Simulation summary

When Sr4Zr3O10 (I4/mmm) (+2% uniaxial strain along [100]) is calculated with rigid-ion Morse (force field), the energy difference ΔE with respect to the unstrained lattice is 5.718 meV/atom and the longitudinal stress in uniaxial tension (+) or compression (−) is 5.891 GPa. When MgZrPd$_2$ (P4/mmm) is calculated with DFT-r2SCAN, the atomic volume is 17.5 Å³ per atom. We ran r²SCAN+rVV10 on C$_4$Cl$_4$S$_3$ (P$\bar{1}$) (-1.5% biaxial strain in the (001) plane) and found that its atomic volume is 19.9 Å³ per atom. In the lab, unstrained C4Cl4S3 (P-1) shows a volume of 21.18 Å³/atom (180 K, diffraction). We ran rVV10 on Sr2InBi5 (I4/mmm) (started as Fmmm) and found that its DOS near E$_F$ (about ±0.2 eV) is 0.588 states/eV per atom and its structural energy difference relative to the I4/mmm form is 0.00 meV/atom.